Calculated properties

Ba3Sc4O9 (R-3m), Rb substituting for Ba (9-fold site), 16.7% Rb by DFT (r2SCAN) (remark: doubtful: the moment doesn't fit the electron count, so bands are partly filled on this k-mesh) -> net magnetic moment of the simulation cell (spin only) 0.873 μ_B, largest single-site spin moment (m_max) 0.150 μ_B
TaMoAs2 (P-3m1), (10-10) surface, 5.7 Å film by hybrid DFT (HSE06) -> electronic DOS in a window of about ±0.2 eV centered on the Fermi energy 0.603 states/eV per atom
AlCoLa2O6(11-20) slab (R-3), 5.4 Å thick film by r2SCAN+rVV10 -> largest single-site spin moment (m_max) 2.906 μ_B
Li2KSb(0 1 0) slab (Pmmn), 14.0 Å thick film by hybrid DFT (HSE06) -> ionization potential 3.31 eV
Ni2ZrSi2 (I4/mmm), niobium dopant on a zirconium site, 1 in every 5 substituted by DFT (PBEsol) -> electronic DOS in a window of about ±0.4 eV centered on the Fermi energy 0.612 states/eV per atom
Pt2Ni3Al5 (P2/m) by DFT (r2SCAN) -> volume per atom 12.8 Å³ per atom
Zr2Hf3CN4 (R3m), neutral hafnium vacancy (site 2 of 3), 30-atom supercell, referenced to the pure elements by MACE-MPA-0 (machine-learned potential) -> formation energy E_f 4.52 eV
r-boron nitride, neutral interstitial hydrogen atom, simulation box of 50 atoms by DFT (r2SCAN) -> calculated widest band gap in the vicinity of the Fermi level 3.632 eV, calculated highest occupied to lowest unoccupied eigenvalue gap 0.262 eV [experimental value: undoped BN (3-layer polytype, R3m): optical gap = 5.95 eV (8 K, micro-photoluminescence)]
Au6La5Ca(0 0 1) slab (Immm), 15.7 Å thick film by optB88-vdW (remark: doubtful) -> electronic DOS in a window of about ±0.2 eV centered on the Fermi energy 0.771 states/eV per atom
Cs2AgCl3 (Pnma), neutral H interstitial, 48-atom cell by r2SCAN+D3(BJ) (remark: doubtful) -> calculated widest band gap in the vicinity of the Fermi level 1.737 eV
CeAl2Ge2 (P-3m1), (10-11) surface, 9.7 Å film by BEEF-vdW (remark: doubtful: it includes the strain energy of another functional's geometry) -> surface energy per unit area 0.76 J/m²
CrTaTi (Imma) by MS-PBEl -> electronic DOS in a window of about ±0.4 eV centered on the Fermi energy 0.945 states/eV per atom